Simulation summary

CsBaPt4 [No. 216] by PBE -> formation energy -0.39 eV/atom
GaAlS3 [No. 36], (010) face by r2SCAN+rVV10 -> surface energy 0.15 J/m2
Hg2CrO5 [No. 2] by r2SCAN+U -> magnetic moment 0.00 μB/atom
Ba5Nb2O10 [P1] by r2SCAN -> formation energy -3.04 eV/atom
scandium oxyiodide [No. 166], (0001) face by r2SCAN+rVV10 -> semilocal ionisation energy 5.26 eV, semilocal electron affinity 3.85 eV
WSe2, doped with 10^20.7 cm⁻³ Ta, grown at 400 °C with anion share 0.55 by r2SCAN (remark: an upper limit) -> log10 of the compensating charge per cm³ 12
CsCl-type LiPd [Pm-3m], (100) surface by r2SCAN+rVV10 -> surface energy 1.42 J/m2
β-hafnium nitride iodide, (0001) face by HSE06, with the vacuum from r2SCAN+rVV10 -> ionisation energy by HSE06 5.55 eV, electron affinity by HSE06 at the most stable face 3.79 eV
MgAl2Se2S2 [R-3m] by r2SCAN+rVV10 -> formation energy -1.16 eV/atom
CaYCuBr6 [No. 5] by r2SCAN -> electronic permittivity 3.44
YZrRe4 [No. 164], (10-10) face by PBE -> work function 3.46 eV
scheelite-type PWO by r2SCAN -> magnetic moment 0.00 μB/atom
ZrPtAu [No. 63] by r2SCAN+rVV10 -> magnetic moment 0.00 μB/atom
K2B4N4S [No. 194] by r2SCAN -> formation energy -1.30 eV/atom
beta-tantalum oxynitride by r2SCAN+rVV10 -> calculated least direct gap 2.55 eV [experimental value: smallest direct gap 2.67 eV (powder, optical)]
La3InO6 [R-3] by r2SCAN -> magnetic moment 0.00 μB/atom
Zn3S2F2 [No. 119] by PBE -> density 4.04 g/cm³, energy above competing phases 20 meV/atom, cohesive energy 3.11 eV/atom
TiC/AlN/GaN heterostructure with a 14-monolayer AlN barrier under +0.5% strain by PBE (remark: planes in order from the GaN) -> sheet density 17.6 10¹²/cm², mean barrier height 2.00 eV, least buckling of a nitride plane 0.57 Å, depth of the electron gas 12.4 Å, subband splitting 0.330 eV
KTl3O2F4 [No. 11] by PBE -> magnetic moment 0.00 μB/atom
(P, O)-codoped MoS2 (10^19.2 and 10^16.6 cm⁻³, respectively) grown at 1100 °C with anion share 0.55 under a hydrogen partial pressure of 10^−4 bar and post-annealed at 600 °C by HSE06 with charged-cell correction (remark: hydrogen from H2 or its compound with the anion, whichever gives it the lower chemical potential) -> acceptor level 0.208 eV
BaGaSnH [P3m1] by HSE06 -> calculated band gap 0.90 eV
TlSc2PS2 [No. 164] by rev-vdW-DF2 -> density 5.03 g/cm³, energy above competing phases 11 meV/atom
CrTiO5 [No. 2] by r2SCAN+rVV10 -> magnetic moment 0.00 μB/atom
TiC electrode on a HfO2/SiO2 gate dielectric (2.1 nm/0.7 nm) with 3 oxygen-plane and 4 contact-plane vacancies and the second plane containing 3 nitrogen and 1 oxygen by Tsu-Esaki tunnelling with the PBEsol/HSE06 barrier and PBEsol band mass -> log10 of the gate leakage -2.96 A/cm²